According to GGA-PBE, Na4Zn4AsP3 (P-43m) has a lowest optical phonon at the zone centre (negative if imaginary) of 42.29 cm⁻¹.
At the MACE-MPA-0 (machine-learned potential) level, NbCo6Ge3Si3 (P6mm) shows a lowest optical phonon at the zone centre (negative if imaginary) of -61.76 cm⁻¹.
At the GGA-PBE level, Nb2 O5 (Pmmn) shows an energy relative to the I4/mmm structure of -101.8 meV/atom.
According to GGA-PBEsol, ordered Cs<sub>0.5</sub>Na<sub>0.5</sub>H (R-3m) has a lowest optical phonon at the zone centre (negative if imaginary) of 61.41 cm⁻¹.
According to GGA-PBEsol, Al1 La2 O6 Ru1 (P4/mmm) has a volume of 11.4 Å³/atom.
At the GGA-PBE level, gamma′-Ni<sub>4</sub>N shows a density of states within about 0.2 eV of the Fermi level of 1.587 states/eV per atom, a spin polarisation near the Fermi level of -51.67 %, a shear modulus (Hill average) of 62.93 GPa, a Young's modulus (Hill average) of 171.2 GPa, an elastic constant C11 of 353.7 GPa and an elastic constant C12 of 129.9 GPa.
According to MACE-MPA-0 (machine-learned potential), ordered WGe<sub>0.5</sub>Si<sub>1.5</sub> (Cm) has a volume of 13.9 Å³/atom.
At the HSE06@PBE level, Ba2 In2 O5 (Ima2) (-2.25% uniaxial strain along [100], other dimensions held) shows a computed band gap of 2.37 eV. As measured, Ba2 In2 O5 (Ima2) has an optical gap of 2.94 eV (at an unstated temperature, by diffuse reflectance spectroscopy, on a polycrystal).
At the SevenNet-l3i5 (machine-learned potential) level, Cu3 In2 O6 Sc1 (C2/m) shows a lowest optical phonon at the zone centre (negative if imaginary) of 60.59 cm⁻¹.
At the SevenNet-0 (machine-learned potential) level, HfZr2Ti2N5 (C2/m) (+1% biaxial strain in the (001) plane) shows an energy relative to the unstrained cell of 3.183 meV/atom and a mean in-plane stress, positive in tension of 4.495 GPa.
At the GW (G0W0 from PBEsol) level, rock-salt SrO (Fm-3m) shows a computed band gap of 5.04 eV. Experiment gives SrO (Fm-3m) a band gap of 5.8 eV.
At the GGA-PBE level, Hg1 N2 Zr2 (P4mm) shows a formation energy of -0.79 eV/atom.
According to GGA-PBEsol, ordered Hf<sub>0.75</sub>Zr<sub>0.25</sub>O<sub>2</sub> (P-4m2) has a lattice constant a of 3.572 Å, a lattice constant c of 10.29 Å, a density of 9.542 g/cm³, a mean distance to the nearest neighbour of 2.074 Å, a shortest distance from Zr to its first shell of neighbours of 2.074 Å and a longest distance from Zr to its first shell of neighbours of 2.074 Å.
According to rigid-ion Morse (force field), ordered Sn<sub>0.5</sub>Si<sub>0.5</sub>O<sub>2</sub> (Cmmm) has a volume of 10.1 Å³/atom.
According to optB88-vdW, CaCu5-type YCu<sub>5</sub> (-0.5% biaxial strain in the (0001) plane) has a volume of 14.5 Å³/atom. When unstrained YCu5 (P6/mmm) is measured, the volume is 14.76 Å³/atom (diffraction).
At the GGA-PBEsol level, Bi2 Fe1 O6 Sc1 (R3) (remark: doubtful: it includes the strain energy of another functional's geometry) shows a formation energy of -1.80 eV/atom.